alpha-tin (-3% isotropic strain within the (001) plane) was studied in DFT (r2SCAN), where its density equals 5.755 g/cm³, its mean distance to the nearest neighbour equals 2.815 Å, its shortest distance from Sn to its first shell of neighbours equals 2.815 Å, its longest distance from Sn to its first shell of neighbours equals 2.815 Å and its strain normal to the (001) plane equals 2.784 %. Experiment gives unstrained Sn (gray, cubic, Fd-3m) a density of 5.769 g/cm³ (298 K).
Within DFT (PBEsol), rock-salt CaO in Fm-3m (+1.2% biaxial strain in the (001) plane) is found to have a density of 3.358 g/cm³, a mean distance to the nearest neighbour of 2.374 Å, a shortest distance from O to its first shell of neighbours of 2.374 Å, a longest distance from O to its first shell of neighbours of 2.417 Å and a strain normal to the (001) plane of -0.599 %. Experimentally, unstrained CaO (Fm-3m) has a density of 3.4 g/cm³ (298 K).
NbV₃Fe₄Sb₄ in P4̄3m was studied in DFT (PBEsol), where its density equals 8.269 g/cm³, its mean distance to the nearest neighbour equals 2.490 Å, its lattice constant a equals 5.769 Å, its mean distance from Nb to its 4 nearest neighbours equals 2.524 Å and its mean distance from V to its 4 nearest neighbours equals 2.490 Å.
Ca6AsP2I3 in C2/m was studied in DFT (PBEsol), where its density equals 3.611 g/cm³, its mean distance to the nearest neighbour equals 2.954 Å, its lattice constant a equals 7.407 Å, its lattice constant b equals 12.83 Å, its lattice constant c equals 7.742 Å and its β of the conventional cell equals 108.6 °.
Within DFT (PBEsol), ZrS (zirconium monosulfide) in P4/nmm is found to have a density of 5.921 g/cm³, a mean distance to the nearest neighbour of 2.592 Å, a lattice constant a of 3.577 Å, a lattice constant c of 5.405 Å and a mean distance from the S site to its 14 nearest neighbours of 3.107 Å. In the lab, it shows a = 3.55, c = 6.31 Å (tetragonal).
Within DFT (r2SCAN), SnSi7 in I-42m is found to have a density of 3.025 g/cm³, a mean distance to the nearest neighbour of 2.382 Å, a lattice constant a of 5.577 Å, a lattice constant c of 11.13 Å and a mean distance from the Sn site to its 4 nearest neighbours of 2.560 Å.
HgZn₂SSe₂ in I4̄m2 was studied in DFT (PBEsol), where its density equals 6.198 g/cm³, its mean distance to the nearest neighbour equals 2.433 Å, its lattice constant a equals 4.014 Å, its lattice constant c equals 17.34 Å and its mean distance from the Hg site to its 4 nearest neighbours equals 2.632 Å.
Within DFT (PBEsol), CaF2 in Fm-3m (-1% biaxial strain in the (001) plane) is found to have a density of 3.295 g/cm³, a mean distance to the nearest neighbour of 2.338 Å, a shortest distance from F to its first shell of neighbours of 2.338 Å, a longest distance from F to its first shell of neighbours of 2.338 Å and a strain normal to the (001) plane of 0.578 %. Experiment gives unstrained CaF2 (Fm-3m) a density of 3.19 g/cm³ (298 K, Eu-activated).
Within DFT (PBEsol), kotulskite (palladium monotelluride) in P6₃/mmc is found to have a density of 9.247 g/cm³, a mean distance to the nearest neighbour of 2.781 Å, a lattice constant a of 4.158 Å, a lattice constant c of 5.612 Å and a mean distance from the Pd site to its 8 nearest neighbours of 2.787 Å. When it is measured, the density is 9.18 g/cm³ (kotulskite, nickeline type) and a = 4.152, c = 5.67 Å (NiAs type).
cubic perovskite cesium magnesium fluoride was studied in DFT (PBEsol), where its density equals 4.867 g/cm³, its mean distance to the nearest neighbour equals 2.264 Å, its lattice constant a equals 4.181 Å and its mean distance from the Cs site to its 12 nearest neighbours equals 2.956 Å.
Within DFT (PBEsol), CaGaSiH in P3m1 is found to have a density of 3.506 g/cm³, a mean distance to the nearest neighbour of 2.066 Å, a lattice constant a of 4.054 Å, a lattice constant c of 4.623 Å and a mean distance from the Ga site to its first shell of neighbours of 1.750 Å. When it is measured, a = 4.091, c = 4.763 Å (diffraction).
zinc-blende GaP in F-43m (-1.5% biaxial strain in the (001) plane) was studied in DFT (PBEsol), where its density equals 4.237 g/cm³, its mean distance to the nearest neighbour equals 2.341 Å, its shortest distance from Ga to its first shell of neighbours equals 2.341 Å, its longest distance from Ga to its first shell of neighbours equals 2.341 Å and its strain normal to the (001) plane equals 1.327 %. Experiment gives unstrained GaP (cubic -43m, F-43m) a density of 4130 kg/m³.